Calculated properties

[LDA] GeGa2S4 (space group I-4m2): formation enthalpy = -0.48 eV/atom
[PBEsol] wurtzite InP (space group P63mc): orientationally averaged effective hole mass (harmonic average) = 0.147 m_0; vs lab value: InP (P63mc): hole mass 0.25 m_e (nanostructure, in the basal plane, magneto-photoluminescence up to 29 T)
[RPBE] trirutile-type magnesium tantalate (remark: doubtful: it includes the strain energy of another functional's geometry): formation enthalpy = -2.66 eV/atom
[rSCAN] TiSO5 (space group Pnma), +2% uniaxial strain parallel to [010]: volume = 13.8 Å³/atom; vs lab value: unstrained TiSO5 (Pnma): volume 12.95 Å³/atom (298 K, diffraction)